Calculated properties

PBEsol gives a two-dimensional structure of InSbSeTe2 a calculated widest band gap in the vicinity of the Fermi level of 0.489 eV and a calculated energy separation between the highest filled and lowest empty states of 0.489 eV.

HISS predicts that MgCdS2 (P-4m2) has a calculated min. direct gap of 3.498 eV.

r²SCAN predicts that KRbU2O6 (potassium rubidium uranium oxide) (Fm-3m, no. 225) has an E_form of -3.27 eV atom⁻¹.

r²SCAN gives Co-site Ga in Co-Cu-Al compound Co2CuAl2 (R-3m, no. 166) (1-in-14 replacement) a DOS within ~0.4 eV of E_F of 0.561 states/eV per atom, a spin polarisation in the vicinity of the Fermi level of -41.12 % and a max. atomic spin moment m_s of 1.641 Bohr magnetons.

Experiment gives ClISn (Pnma) a = 8.42, b = 4.43, c = 10.04 Å (X-ray diffraction, on the paper's own axes). r2SCAN+rVV10 predicts that ClISn (Pnma, no. 62) has a unit-cell parameter a of 8.526 Å, a lattice parameter b of 4.387 Å and a c of 10.14 Å.

DD-r2SCANH gives a neutral Se vacancy (site 1 of 2) in Zn4S3Se (Cm) (32-atom cell) a calculated widest band gap in the vicinity of the Fermi level of 2.776 eV and a calculated energy separation between the highest filled and lowest empty states of 2.776 eV.

r²SCAN gives a neutral Ni-on-Co antisite in CoPd2Ni2 (I4/mmm) (25-atom cell) an average outward displacement of the defect's nearest neighbors of 0.001 Å and a largest displacement magnitude among host-lattice atoms of 0.013 Å.

r²SCAN predicts that N-site C (4-fold site) in Hf4N5 (hafnium nitride) (I4/m, no. 87) (1-in-20 replacement) has a DOS within ~0.4 eV of E_F of 0.167 states/eV per atom.

LDA gives a neutral Y-on-Ag antisite defect (site 1 of 3) in Y-Ag-Bi compound YAg9Bi2 (C2/m, no. 12) (relative to the pure elements, supercell of 36 atoms) (remark: doubtful: it includes the strain energy of another functional's geometry) a formation energy E_f of -1.58 eV.

PBEsol predicts that the Ni-Pt-Al compound NiPtAl (Pnma, no. 62) has an average volume per atom of 12.9 Å³ per atom.

HSE06 predicts that Ca2AgN (calcium silver nitride) (Cmcm, no. 63) has a calculated electronic band gap of 0.00 eV.

As measured, LiNd2O3H (Immm) has a = 3.485, b = 3.684, c = 12.644 Å (298 K, neutron powder diffraction, on the paper's own axes). PBEsol predicts that LiNd2O3H (Immm) has a unit-cell parameter a of 3.426 Å, a lattice parameter b of 3.644 Å, a c of 12.43 Å, a D_calc of 7.374 g/cm3, an average nearest-neighbour interatomic distance of 2.038 Å and a smallest interatomic separation of 1.713 Å.

r2SCAN+D3(BJ)-ATM+SOC gives the Pd-Au-Al compound PdAuAl4 (P4/mmm, no. 123) a DOS within ~0.2 eV of E_F of 0.333 states/eV per atom.

In the lab, bulk Sc2Se3 (Fddd) shows a band gap of 2.13 eV. r2SCAN+D3(BJ) predicts that a two-dimensional structure of Sc2Se3 (scandium selenide) (P-3m1, no. 164) (3L) has a calculated min. direct gap of 2.195 eV.

r2SCAN+SOC predicts that a (010) slab of Pd2B (palladium boride) (Pnnm, no. 58) (12.7-Å-thick slab) has a vacuum work function of 4.49 eV.

PBEsol gives CaAg2GaS4 (calcium silver gallium sulfide) (I-42m, no. 121) a second-order elastic constant C33 of 79.29 GPa, a second-order elastic constant C44 of 12.72 GPa, a VRH Poisson's ratio of 0.355, an isotropic aggregate V_P of 4.345 km s⁻¹, a transverse elastic wave velocity in the polycrystal of 2.058 km s⁻¹ and a θ_D from elastic constants of 253.4 K.